Simulation summary

PBEsol+U run on YFeB2O6 (space group R-3) (remark: not the ground state) finished: largest spin moment on one atom = 4.345 μB
r2SCAN+SOC run on B2 CoFe (space group Pm-3m) finished: density of states within about 0.2 eV of the Fermi level = 0.366 states/eV per atom, largest spin moment on one atom = 3.039 μB, largest orbital moment on one atom, in size = 0.061 μB; vs experiment: ordered moment 2.9 μB (for Fe, ordered alloy, neutron diffraction and magnetometer)
r2SCAN+SOC run on LuTe (space group P4/nmm) finished: volume = 27.3 Å³ per atom; vs experiment: LuTe (Fm-3m): volume 26.48 Å³/atom (diffraction)
HSE06 run on GaAl7N4Sb4 (space group R3m) finished: calculated band gap = 0.00 eV
BEEF-vdW run on Mn2Ni3Cu intermetallic (space group P4/mmm) finished: magnetic moment = 0.00 μB per atom
r2SCAN run on Ti7VC4 (space group R3m) finished: density = 4.606 g/cm³, mean distance to the nearest neighbour = 2.061 Å, lattice constant a = 6.039 Å, lattice constant c = 14.86 Å, mean distance from the V site to its 3 nearest neighbours = 2.000 Å
HSE06 run on AsGa3N4 (space group R3m) finished: formation energy = -0.01 eV per atom
HSE06 run on CsSbSTe (space group R3m) finished: formation energy = -0.60 eV per atom
HLE16 run on cesium gold bromide (Cs3Au2Br) (space group P4/mmm) finished: calculated smallest direct gap = 2.919 eV
optB88-vdW run on BaMg5P4 (space group P-3m1) finished: formation energy = -0.91 eV per atom
HSE06 run on Ti2Cu3Ga intermetallic (space group P4/mmm), constrained to the Ti2Ru3Ga lattice finished: spin polarisation near the Fermi level = 21.84 %, largest spin moment on one atom = 0.711 μB
BLYP run on niobium ruthenium silicide (NbRuSi) (space group P-6m2), (10-10) biaxial strain, ε = +2% finished: volume = 16.1 Å³ per atom
HSE06+D3 run on H2HgF4 (space group C2/m) (remark: doubtful: two programs disagree under rVV10) finished: lattice constant b = 4.478 Å, shortest distance from Hg to its first shell of neighbours = 2.119 Å, longest distance from Hg to its first shell of neighbours = 2.119 Å
r2SCAN run on Y4AsS3 (space group I4/mmm) finished: phonon-limited resistivity at 300 K = 21.7 μΩ cm
PBEsol run on indium gallium aluminum nitride (InGa2Al2N5) (space group R3m) finished: hole mass (harmonic mean over directions) = 0.548 m_e
r2SCAN run on Sn2Si3Ge3 (space group Pm), uniaxial [001] strain of +2% finished: longest distance from Ge to its first shell of neighbours = 2.666 Å, mean transverse strain = -0.358 %
HSE06 run on TiNbRu2 intermetallic (space group C2/m) finished: density of states within about 0.4 eV of the Fermi level = 0.709 states/eV per atom
HSE06+BSE run on GaGeO3 (space group P-31m), on the lattice of GaSiO3 finished: refractive index at 589 nm with excitons = 1.905
SevenNet-l3i5 (machine-learned potential) run on open-framework Si (Si24), uniaxial [010] strain of -0.8% finished: lowest optical phonon at the zone centre (negative if imaginary) = 57.04 cm⁻¹
r2SCAN run on CrAl2ScN (space group P4/mmm), on the lattice of CrFe2ScN (remark: doubtful) finished: highest zone-centre vibration of the computed cell = 650.6 cm⁻¹
LDA run on indium aluminum antimonide (InAl3Sb4) (space group I-42m) finished: calculated band gap = 1.06 eV
HSE06 run on TeSe3O (space group P1), (010) biaxial strain, ε = +2% finished: lattice constant a = 4.589 Å, lattice constant b = 6.411 Å, lattice constant c = 10.66 Å, density = 4.200 g/cm³, mean distance to the nearest neighbour = 2.160 Å
HSE06+BSE run on gallium aluminum nitride (Ga3AlN4) (space group I-42m), uniaxial [001] strain of -4.5% finished: refractive index at 589 nm with excitons = 2.343
r2SCAN run on CdZn3Se2Te2 (space group Cm) (remark: without LO-TO splitting) finished: highest zone-center phonon = 206 cm⁻¹
LDA run on TiPS (space group P4/nmm), constrained to the ZrPS lattice finished: density of states within about 0.2 eV of the Fermi level = 0.511 states/eV per atom
PBEsol run on calcium osmium oxide (Ca2OsO6) (space group P-3), constrained to the Sr2OsO6 lattice (remark: doubtful) finished: static dielectric constant = 37.9
rVV10 run on PdTeO3 (space group P21/m), (001) in-plane biaxial strain of +1%, no out-of-plane cell relaxation finished: lowest optical phonon at the zone centre (negative if imaginary) = 85.39 cm⁻¹
r2SCAN run on TiRu5Si4 (space group P4/mmm) finished: formation energy = -0.70 eV per atom
PET-OMat-S (machine-learned potential) run on zinc aluminum bismuth oxide (Zn2AlBiO6) (space group R3), (11-20) in-plane biaxial strain of -3%, no out-of-plane cell relaxation finished: energy relative to the unstrained cell = 21.80 meV/atom, mean in-plane stress, positive in tension = -10.96 GPa
HSE06 run on InAl3As2SbP (space group Pm) (remark: without LO-TO splitting) finished: highest zone-center phonon = 385 cm⁻¹
r2SCAN+D3(BJ) run on barium strontium cadmium fluoride (BaSrCd2F8) (space group Cm) (remark: doubtful: it includes the strain energy of another functional's geometry) finished: formation energy = -3.31 eV per atom
vdW-DF3-opt1 run on TiNbCN (space group I-4m2) finished: formation energy = -1.28 eV per atom